DFT results

formula, symmetry, case, functional, remark, ε(0), experiment
MgZn3S4, P-43m, -, DFT (LDA), -, 8.3, -
BaCa2Bi2, P-3m1, -, DFT-PBEsol, doubtful, 15.5, -
BaGeO3 (barium germanate), R-3, -, DFT (r2SCAN), -, 14.4, -
Li3H3ICl2Br3, Cm, -, DFT-PBEsol, -, 5.8, -
ZnMoN2 (zinc molybdenum nitride), P6_3/mmc, -, DFT-PBEsol, -, 32.7, -
Gd2S3-type scandium oxide, -, -, r2SCAN+D3(BJ)-ATM, -, 28.5, Sc2O3 (Ia-3): static permittivity = 14
Mg2C, Fm-3m, -1.5% biaxial strain in the (001) plane, DFT-PBEsol, -, 15.9, -
PbSi5C6, P31m, -, DFT-PBEsol, -, 12.5, -
LiClF2, R-3m, -, DFT (r2SCAN), doubtful: two programs disagree under PBEsol, 21.5, -
Ba2GaTaO6 (barium gallium tantalum oxide), Fm-3m, using the Ba2InTaO6 cell parameters, DFT-PBEsol, doubtful: two programs disagree under PBEsol, 101.3, -
Na2PdS2 (sodium palladium sulfide), Immm, -, DFT (r2SCAN), -, 12.9, -
Mg2Cd4ZnS7 (magnesium cadmium zinc sulfide), R3m, -, DFT-PBEsol, -, 8.8, -
RbCa2TaO5, Immm, -, DFT-PBEsol, -, 23.2, -
CaBi2HfO6 (calcium bismuth hafnium oxide), R3, 6 GPa, DFT-PBEsol, -, 32.7, -
ordered Ba0.2Ca0.8Te, C2/m, "under biaxial strain of -4.5% in the (001) plane, other dimensions fixed", DFT-PBEsol, -, 12.1, -
HgPbF6, R-3, -, DFT (r2SCAN), -, 9.0, -
In3AlP3As, Amm2, under biaxial strain of -1.2% in the (010) plane, DFT (r2SCAN), -, 11.9, -
Rb2Li2CaZnSe4, C222, +3.38% [010]/[001] shear strain, DFT (r2SCAN), -, 10.0, -
Mg5ZnTe2SSe3, P1, -, DFT (r2SCAN), -, 7.6, -
Mg2GeO4 (magnesium orthogermanate), I-42d, -, DFT (r2SCAN), -, 8.5, -
Ba2La4S7O, R3m, -, DFT-PBEsol, -, 15.7, -
CsClF6, R-3, +0.8% biaxial strain in the (0001) plane, DFT (r2SCAN), -, 8.7, -
CaIn2PbI5Br, P1, -, DFT-PBEsol, -, 14.1, -
Sn2Pt2S7Te, Cm, -, DFT-PBEsol, doubtful, 14.3, -